* B2 Ca1 Pt3 [P6/mmm]: r²SCAN volume 14 A^3/atom
* Cd1 Na2 O2 [I4/mmm]: r²SCAN volume 15 A^3/atom
* Ga1 Pt1 Tm1 [Pnma]: r²SCAN volume 19 A^3/atom
* Ag1 In1 S4 Sn2 [C2/m]: r2SCAN+rVV10 volume 23 A^3/atom
* Co2 K1 O4 Sr1 [I4̄]: r2SCAN+U volume 15 A^3/atom
* K2 S2 Se1 [Cmc2₁]: r2SCAN+rVV10 volume 27 A^3/atom
* Heusler LiAg₂Sn: r²SCAN volume 18 A^3/atom [lab value: volume 17.90 Å³/atom (293 K, diffraction)]
* Lu2 Na3 O12 P3 [C2/c]: r²SCAN volume 14 A^3/atom
* Cd1 Rh1 Sb1 [F4̄3m]: PBEsol volume 20 A^3/atom
* Ag1 Te1 Tl1 [Pnma]: PBEsol volume 27 A^3/atom [lab value: volume 27.44 Å³/atom (diffraction)]
* Bi1 La1 O2 Te1 [I4₁/amd]: r2SCAN+rVV10 volume 21 A^3/atom
* ZrF4 [I-42m]: r²SCAN volume 11 A^3/atom [lab value: ZrF4 (P42/m): volume 12.04 Å³/atom (293 K, diffraction)]
* Bi1 Na1 O6 Ti2 [R3]: r2SCAN+rVV10 volume 12 A^3/atom
* ordered Hg₀.₅Zn₀.₅I₂ [Pban]: vdW-DF-cx volume 38 A^3/atom
* Ga4 Pd1 Pt1 [P4/mmm]: r²SCAN volume 17 A^3/atom
* Lu2BN2 [Cmcm]: r²SCAN volume 12 A^3/atom